Calculated properties

Q: What does PBEsol give for Ga₃Al₂N₂Sb₃ [Cm, monoclinic] (on the lattice of Ga3Al2N2As3)?
A: The average DOS within approximately ±0.2 eV of the Fermi level is 0.132 states/eV per atom.

Q: What does PBEsol give for RhPdAs [P4/nmm, tetragonal] (-0.8% uniaxial strain along [100])?
A: The atomic volume is 15.2 A^3/atom.

Q: What does PBEsol give for RbAgC₂ [P4₂/mmc, tetragonal] (on the lattice of CsAgC2)?
A: The c33 is 9.96 GPa, the c44 is 2.21 GPa and the Poisson's ratio νH in the Hill approximation is 0.278.

Task: estimate the r2SCAN result for AgZn5 [F-43m].
Answer: K0 97 GPa

Q: What does HSE06 give for Sr₂Cu₂MgO₂Se₂ [I4/mmm, tetragonal]?
A: The theoretical Eg (direct) is 2.603 eV.

Q: What does RPA@r²SCAN give for ZrTaSTe₃ [P3m1, trigonal]?
A: The E_f is -0.82 eV per atom.

Task: estimate the SevenNet-0 (machine-learned potential) result for MgGeTl₂In₂O₈ [Cm, monoclinic].
Answer: K0 72 GPa

Task: estimate the rMS-RPBEl result for FePt₂ [I4₁/amd, tetragonal] (spins alternating (110) planes).
Answer: average DOS within approximately ±0.4 eV of the Fermi level 0.881 states/eV per atom and largest local magnetic moment (spin contribution) 3.354 μ_B

Q: What does r2SCAN give for Y4Rh3Pt [P4/mmm] (+3% biaxial strain in the (110) plane)?
A: The εzz (z normal to the (110) plane) is -2.887 %.

Q: What does HSE06 give for phenacite-type Ge₃N₄ (+3% biaxial strain in the (11-20) plane)?
A: The cell length c is 3.167 Å, the crystal density is 5.125 g cm⁻³, the mean NN distance is 1.845 Å, the shortest center-to-vertex distance in the Ge coordination polyhedron is 1.837 Å, the longest Ge bond length in the first coordination shell is 1.874 Å and the εzz (z normal to the (11-20) plane) is -2.448 %.
As measured, unstrained Ge3N4 (phase not stated) has a density of 5.25 g/cm³ (300 K). As measured, unstrained Ge3N4 (β, P63/m) has a = 8.028, c = 3.077 Å.

Q: What does r2SCAN give for Ba2GaO3Br [P4/nmm] (on the lattice of Ba2InO3Br)?
A: The conduction-band effective mass is 0.35 m₀.

Task: estimate the PBEsol result for Rb₂TiH₅ [P4/mmm, tetragonal].
Answer: atomic volume 18.9 A^3/atom

Task: estimate the HSE06 result for Na₆CdS₄ [P6₃mc, hexagonal] (on the lattice of Na6FeS4).
Answer: theoretical electronic band gap 3.26 eV
As measured, unstrained Na6CdS4 (P63mc) has a band gap of 2.92 eV (diffuse reflectance).

Task: estimate the PBEsol result for Hf₂Ag₂ZnF₁₄ [C2/m, monoclinic] (at 2.5 GPa).
Answer: conduction-band effective mass 1.45 m₀

Task: estimate the vdW-DF result for Cd2Sn3S3Se2 [R-3m] (remark: doubtful: it includes the strain energy of another functional's geometry).
Answer: E_f -0.55 eV per atom

Task: estimate the HSE06 result for Sn3Bi2Se3Te3 [C2/m] (+3% biaxial strain in the (010) plane).
Answer: theoretical electronic band gap 0.00 eV

Task: estimate the r²SCAN+D3(BJ) result for HfVSn₂S₈ [P3m1, trigonal] (-0.5% biaxial strain in the (0001) plane).
Answer: atomic volume 21.3 A^3/atom

Q: What does N12 give for AuRhSe₂ [P6₃/mmc, hexagonal]?
A: The E_f is -0.24 eV per atom.

Task: estimate the HSE06 result for Hf₃Zr₂WN₆ [P3m1, trigonal].
Answer: E_f -1.40 eV per atom

Q: What does PBEsol+SOC give for NiAg₃O₆ [Cmmm, orthorhombic] (on the lattice of NiCu3O6)?
A: The average DOS within approximately ±0.2 eV of the Fermi level is 0.666 states/eV per atom.

Q: What does r2SCAN give for a freestanding sheet of Sb₂S₃ (+1.6% uniaxial strain along a shortest lattice vector)?
A: The strain energy is 1.314 meV per atom and the uniaxial membrane stress (negative in compression) is 0.632 N/m.

Q: What does MACE-MPA-0 (machine-learned potential) give for CoAgCu₃ [R3m, rhombohedral] (remark: without LO-TO splitting)?
A: The top zone-centre optical mode is 225 1/cm.

Q: What does PBEsol give for Ni₄AgPdSn₈ [C2/m, monoclinic] (-1% biaxial strain in the (001) plane)?
A: The average DOS within approximately ±0.4 eV of the Fermi level is 0.356 states/eV per atom, the strain energy is 2.168 meV per atom and the mean in-plane stress (negative in compression) is -1.780 GPa.

Task: estimate the PET-OMat-S (machine-learned potential) result for CsK2TlCl4 [P2/m] (+0.5% biaxial strain in the (010) plane).
Answer: atomic volume 36.1 A^3/atom